Calculated properties

Formula	Symmetry	System	Theory	Cell volume per atom [Å³/atom]	expt.
HgSe4SiTl2	I-42m, tetragonal	at p = 1 GPa	HSE06	27.1	-
Cl4NaOV	C2, monoclinic	-	BEEF-vdW	24.3	-
ordered Ta0.75Nb0.25Pd2	C2/m, monoclinic	-	PET-OMat-S (machine-learned potential)	15.9	-
NS	P21/c	-	r2SCAN+D3(BJ)	16.7	-
La2S2Se	Immm, orthorhombic	-	SCAN+rVV10	32.9	-
YScGe	P4/nmm	-	vdW-DF3-opt2	22.6	-
InGaO3	R3c	+0.75% biaxial strain in the (0001) plane	r²SCAN	11.1	unstrained InGaO3 (P63/mmc): volume = 11.42 Å³/atom (diffraction)
BeCd3STe3	R3m	-	r²SCAN	29.4	-
CoCuNiSn	Pmmm, orthorhombic	-	r²SCAN	12.8	-
CrNi9W2	P-3m1, trigonal	-	PBEsol	11.4	-
3R-In2S4Zn	-	-	rVV10	23.8	volume = 22.65 Å³/atom (diffraction)
MgTe	R-3m	+1% uniaxial strain along [11-20]	PET-OMat-S+D3(BJ) (machine-learned potential)	31.8	unstrained MgTe (P63mc): volume = 32.42 Å³/atom (diffraction)
CrMn2Ni	Fm-3m, cubic	-	MACE-MPA-0 (machine-learned potential)	12.1	-
Ta2NbSnS8	Pmm2	-	r2SCAN+D3(BJ)	20.5	-
ZrOsGe	P-62m	-	PBEsol	16.3	-
Mg5O6Zn	P4/mmm, tetragonal	-	PBEsol	9.4	-